Calculated properties

crystal & symmetry & system & method & result & expt. \\
\hline
ordered Ge$_{0.3}$Si$_{0.7}$ & Cm & Sb at the Ge position (site 1 of 3), 1 in 9 & PBEsol & cell parameter a 6.764 angstrom; unit-cell parameter b 3.913 angstrom; lattice parameter c 16.11 angstrom; average distance from the impurity site to the 4 nearest atoms 2.586 angstrom; ΔV/V (per-atom volumes) 1.191 % & - \\
CuNi & P$\bar{6}$m2 & - & PBEsol & cell parameter a 2.465 angstrom; lattice parameter c 4.094 angstrom; D$_{calc}$ 9.427 g/cm3; ⟨d$_{NN}$⟩ 2.465 angstrom; minimum interatomic distance 2.465 angstrom & - \\
LiAg2Al & Fm-3m & - & r²SCAN & cell parameter a 6.274 angstrom & a = 6.316 Å (diffraction) \\
Hg2Zn2Se2TeS & R3m & - & PBE & cell parameter a 4.279 angstrom; lattice parameter c 41.87 angstrom; D$_{calc}$ 6.375 g/cm3; ⟨d$_{NN}$⟩ 2.535 angstrom; minimum interatomic distance 2.456 angstrom & - \\
ordered Ga$_{0.875}$Al$_{0.125}$N & Cm & - & PBEsol & cell parameter a 21.37 angstrom; unit-cell parameter b 3.173 angstrom; lattice parameter c 5.493 angstrom; β (conventional cell) 104.9 degrees & - \\
ordered In$_{1.5}$Al$_{0.5}$S$_{3}$ & R3 & Sn at the In position (site 1 of 3), 1 in 9 & r²SCAN & cell parameter a 6.479 angstrom; lattice parameter c 17.43 angstrom; average distance from the impurity site to the 6 nearest atoms 2.697 angstrom; ΔV/V (per-atom volumes) 0.948 % & - \\
antifluorite Li$_{2}$Se & - & - & PBE & cell parameter a 6.005 angstrom; D$_{calc}$ 2.848 g/cm3; ⟨d$_{NN}$⟩ 2.600 angstrom; average distance between Se and its 8 nearest neighbours 2.600 angstrom & a = 6.002 Å (antifluorite), density = 2.83 g/cm³ (fluorite, X-ray) \\
AlGaCu$_{2}$Se$_{4}$ & I$\bar{4}$ & Mn at the Cu position (site 2 of 2), 1 in 8 & PBE & cell parameter a 5.683 angstrom; lattice parameter c 11.27 angstrom; average distance from the impurity site to the 4 nearest atoms 2.511 angstrom; ΔV/V (per-atom volumes) 1.678 % & - \\
layered perovskite Sr2MoO4 & I4/mmm & - & PBE & cell parameter a 3.925 angstrom; lattice parameter c 12.97 angstrom; D$_{calc}$ 5.571 g/cm3; ⟨d$_{NN}$⟩ 2.143 angstrom; average distance between Mo and its 6 nearest neighbours 2.014 angstrom & a = 3.917, c = 12.859 Å (K2NiF4 type, tetragonal, powder X-ray diffraction) \\
orthorhombic MgSiN$_{2}$ & - & O at the N position (site 1 of 2), 6.25% O & PBE & cell parameter a 5.332 angstrom; unit-cell parameter b 6.526 angstrom; lattice parameter c 5.058 angstrom; average distance from the impurity site to the 2 nearest atoms 1.826 angstrom; ΔV/V (per-atom volumes) 1.533 % & - \\
ScY$_{2}$NaS$_{4}$ & C2/m & - & PBE & cell parameter a 12.76 angstrom; unit-cell parameter b 3.872 angstrom; lattice parameter c 6.763 angstrom; D$_{calc}$ 3.780 g/cm3; ⟨d$_{NN}$⟩ 2.698 angstrom; β (conventional cell) 100.6 degrees & - \\
ordered Sn$_{0.5}$Ge$_{0.5}$ & P3m1 & Bi at the Sn position (site 3 of 4), 25% Bi & PBEsol & cell parameter a 4.394 angstrom; lattice parameter c 14.41 angstrom; average distance from the impurity site to the 4 nearest atoms 2.823 angstrom; ΔV/V (per-atom volumes) 5.042 % & - \\
GaAlW$_{2}$B$_{2}$ & C2 & Zn at the Al position, 1 in 5 & r²SCAN & cell parameter a 3.213 angstrom; unit-cell parameter b 13.85 angstrom; lattice parameter c 3.110 angstrom; average distance from the dopant site to its nearest neighbor 2.306 angstrom; ΔV/V (per-atom volumes) -0.024 % & - \\
ordered InP$_{0.5}$Sb$_{0.5}$ & R3m & Cd at the In position (next to 1 P and 3 Sb), 12.5% Cd & PBE & cell parameter a 4.389 angstrom; lattice parameter c 22.26 angstrom; average distance from the impurity site to the 4 nearest atoms 2.721 angstrom; ΔV/V (per-atom volumes) -1.160 % & - \\
perovskite AlTi$_{3}$C & - & - & PBEsol & cell parameter a 4.141 angstrom & a = 4.156 Å (powder) \\
AlIn$_{4}$P$_{3}$As$_{2}$ & Cm & - & PBEsol & cell parameter a 7.193 angstrom; unit-cell parameter b 4.154 angstrom; lattice parameter c 17.15 angstrom & - \\